DFT results

* ZnO(100) surface [P42/mnm], 5.5 Å film: HSE06@PBE IP 6.96 eV; vs observed: ZnO (P63mc): ionisation energy 7.92 eV
* Pb5Se4Te(100) surface [C2/m], 12.6 Å film: optB86b-vdW (remark: doubtful: it includes the strain energy of another functional's geometry) surface energy 0.58 J m⁻²
* zinc blende BeTe, Se substituting for Te, 1 in 16: DFT-PBEsol substitution energy -0.70 eV
* KAsF6 [R-3]: DFT-r2SCAN unit-cell edge length a 7.263 Å, c-axis length 7.141 Å, density ρ 3.482 g/cm³, mean distance to the closest neighbouring atom 1.882 Å, minimum interatomic distance 1.746 Å; vs observed: a = 7.348, c = 7.274 Å (291 K, diffraction)
* Zn4CdS4Se [Cm], neutral Cd on the Zn site (site 3 of 4), 30-atom cell, from the pure elements: DFT (LDA) (remark: doubtful: it includes the strain energy of another functional's geometry) defect formation enthalpy ΔH_f 0.02 eV
* Mo3WTe8 [P-6m2]: rev-vdW-DF2 unit-cell edge length a 3.534 Å, c-axis length 28.16 Å
* 2H-SiC(10-10) surface, 13.4 Å film, hydrogen-capped: optB88-vdW electron affinity χ 2.15 eV
* TiHfN2 [P4/mmm]: DFT-PBEsol (remark: doubtful: it includes the strain energy of another functional's geometry) formation energy -1.91 eV atom⁻¹